Computed values

In_Cd in Ba2Cd [I4/mmm] (1/9 substitution) was studied in r2SCAN, where its substitution energy equals -0.49 eV.
A (11-20) slab of ZnAlPS [R3m] (film thickness 9.6 Å) was studied in HSE06, where its mean distance to the nearest neighbour equals 2.300 Å, its distance between the film's outermost nuclei equals 8.137 Å and its shortest distance between two atoms equals 2.226 Å.
Within r2SCAN, a (100) slab of CoAg3Cu2 [C2/m] (film thickness 4.1 Å) is found to have a magnetic moment of 0.32 μB/atom.
Within PBEsol, MgInVCl6 [P312] is found to have a bulk modulus of 19 GPa.
Within N12, a (100) slab of Cd2Zn3S4Se [I-4m2] (film thickness 7.9 Å) (remark: doubtful: it includes the strain energy of another functional's geometry) is found to have a surface energy of 0.34 J/m2.
TiNi7 [Fm-3m] was studied in r2SCAN, where its lattice constant a equals 7.058 Å.
WB [P21/m] was studied in PBEsol, where its volume equals 10.3 Å³/atom. Measurements on WB (I41/amd) find a volume of 10.27 Å³/atom (diffraction).
Within PBEsol, RhNi3 [Pm-3m] is found to have a lowest optical phonon at the zone centre (negative if imaginary) of 181.1 cm⁻¹.
Y2ScN3 [Immm] was studied in MACE-MPA-0 (machine-learned potential), where its bulk modulus equals 171 GPa.
Neutral V_Ta in MgTaIr2 [P4/mmm] (32-atom supercell) was studied in PBEsol, where its density of states within about 0.4 eV of the Fermi level equals 0.432 states/eV per atom.
Neutral Cu_Y in Y2Pt3CuGe4 [P-4m2] (30-atom supercell) was studied in HSE06, where its density of states within about 0.4 eV of the Fermi level equals 0.342 states/eV per atom.
Within HSE06, a (010) slab of LuHOSe [P21/m] (film thickness 5.8 Å) is found to have a distance between the film's outermost nuclei of 5.256 Å and a shortest distance between two atoms of 0.963 Å.